First-principles data

monoclinic LiLa₂RuO₆ (P2₁/c, monoclinic) by GGA-PBE => volume per atom 13 Å³ per atom [experiment: volume = 12.20 Å³/atom (diffraction)]
MnCoSb2As2 (Pm), at 12 GPa by PET-OMat-S (machine-learned potential) => volume per atom 17 Å³ per atom